When the (101) surface of OsIr (Pmma) is calculated with r²SCAN, the work function φ is 4.89 eV. We ran r²SCAN on the (20$\bar{3}$) facet of Pb$_5$Sn$_4$Te$_{10}$ (C2/m, #12) and found that its work function φ is 4.54 eV. We ran r²SCAN on Ni$_2$Sn$_2$ThU (P$\bar{4}$m2, #115) and found that its magnetization M is 0.00 μ_B/atom. When CeSbZr$_3$ (P4/nmm, #129) is calculated with r2SCAN+rVV10, the D$_{calc}$ is 6.84 g/cm^3, the energy relative to competing phases is 19 meV/atom, the cohesive energy is 5.55 eV/atom and the DOS at E$_F$ is 0.69 per eV per atom. When BrO$_2$Pb$_2$Tl (P4/nmm, #129) is calculated with HSE06+D3, the magnetization M is 0.00 μ_B/atom. When ClPbRbSnTe$_2$ (Pmn2$_1$, #31) is calculated with HSE, the calculated energy gap is 1.17 eV. When Si: the Si(001) surface with 2 N and 2 H added, structure 0f4954 is calculated with our DFT code (PBEsol), the energy relative to the starting structure is -0.90 eV. When B$_6$CrW (R3m, #160) is calculated with r²SCAN (remark: the magnetic order is undecided), the largest local moment is 0.31 μ_B, the μ$_{0M}$ is 0.02 T, the abs(P(E$_F$)) is 10 % and the ferromagnetic stabilization energy relative to the lowest competing magnetic order is 1 meV per magnetic atom. When yttrium(III) telluride (Fddd, #70) is calculated with HSE, the calculated energy gap is 1.17 eV. We ran GGA-PBEsol on InK$_2$Li$_3$S$_4$ (P4$_2$22, #93) and found that its volume per atom is 21.7 Å³ per atom. When anti-Ruddlesden-Popper Ca$_4$OP$_2$ is calculated with r²SCAN, the magnetization M is 0.00 μ_B/atom. We ran r²SCAN on Ho2RuPt (P4/mmm) and found that its D$_{calc}$ is 13.17 g/cm^3, its energy relative to competing phases is -12 meV/atom and its DOS at E$_F$ is 0.24 per eV per atom. We ran HSE on Al6C3N2 (R-3m) and found that its volume per atom is 11.2 Å³ per atom. As measured, it has a volume of 11.08 Å³/atom (diffraction). We ran VASP (PBEsol with hybrid band edges) on as-grown diamond (C) with 10^18.65 cm⁻³ B doping (growth temperature 1700 °C) (remark: an upper limit) and found that its log10 of the compensating charge concentration in cm⁻³ is 12. When Y–V$_O$ pair (threefold O site) in HfO$_2$ at Δμ(O) = −3.9 eV is calculated with HSE (remark: Fermi level 2 eV below the conduction edge), the ΔE$_f$ is 2.24 eV. We ran optB86b-vdW on CdCu$_2$I$_4$ (C2/m, #12) and found that its formation energy per atom is -0.31 eV/atom. We ran r²SCAN on Li2MgSiO4 (P21/c) and found that its volume per atom is 10.4 Å³ per atom. Experiment gives Li2MgSiO4 (P21/c) a volume of 10.51 Å³/atom (diffraction). When Ge$_2$SSe (P2$_1$/m, #11) is calculated with HSE, the calculated energy gap is 1.54 eV. Experiment gives Ge2SSe (alloy, Pnma) a band gap of 1.28 eV (optical absorption). We ran HSE06+D3 on Tl3SbTeS2 (P212121) and found that its formation energy per atom is -0.31 eV/atom. We ran r2SCAN+rVV10 on the (210) facet of CuLi (Pm$\bar{3}$m, #221) and found that its surface energy γ is 1.03 J/m2. When BaPd (P6$_3$/mmc, #194) is calculated with GGA-PBE, the formation energy per atom is -0.57 eV/atom. We ran r²SCAN on Al$_2$CaO$_6$Th (Pmc2$_1$, #26) and found that its energy relative to competing phases is 34 meV/atom. When GaIMgO$_6$ (P312, #149) is calculated with r2SCAN+rVV10, the volume per atom is 10.8 Å³ per atom. We ran HSE on LiAuF6 (R-3) and found that its calculated energy gap is 4.27 eV. When alpha-lead orthovanadate is calculated with HSE, the calculated direct band gap is 4.05 eV. We ran r2SCAN+rVV10 on the (0001) surface of Al2SeS2 (R-3m) and found that its ionisation energy is 6.62 eV. When N$_6$ScW$_4$ (P$\bar{3}$1m, #162) is calculated with r²SCAN, the D$_{calc}$ is 12.25 g/cm^3, the energy relative to competing phases is 99 meV/atom, the cohesive energy is 6.69 eV/atom and the DOS at E$_F$ is 0.01 per eV per atom. We ran GGA-PBE on NiSn$_3$Sr (I4mm, #107) and found that its formation energy per atom is -0.43 eV/atom. When Ru: the Ru(0001) surface with 1 F and 2 Ru added, structure 8b55b3 is calculated with our DFT code (PBEsol), the energy relative to the starting structure is -0.54 eV. When Cu$_4$Ge$_4$Pr$_3$ (Immm, #71) is calculated with r²SCAN (remark: 4f moments left out), the magnetization M is 0.00 μ_B/atom. We ran r²SCAN on PtTl (P6/mmm, #191) and found that its magnetization M is 0.00 μ_B/atom. We ran r2SCAN+rVV10 on NiReZr$_2$ (Fm$\bar{3}$m, #225) and found that its volume per atom is 17.1 Å³ per atom.